Calculated properties

Crystal  Symmetry  Theory  Volume [Å^3/atom]  measured
CaAu₁₀Al₂  Fmmm, No. 69  DFT (r2SCAN)  19  -
Ba₃Ga₃As  Imm2, No. 44  DFT (r2SCAN)  32  -
M'-GdTaO₄  -  DFT (r2SCAN)  13  volume = 12.61 Å³/atom (diffraction)
GaAl2P3  Cc  hybrid DFT (HSE06)  20  -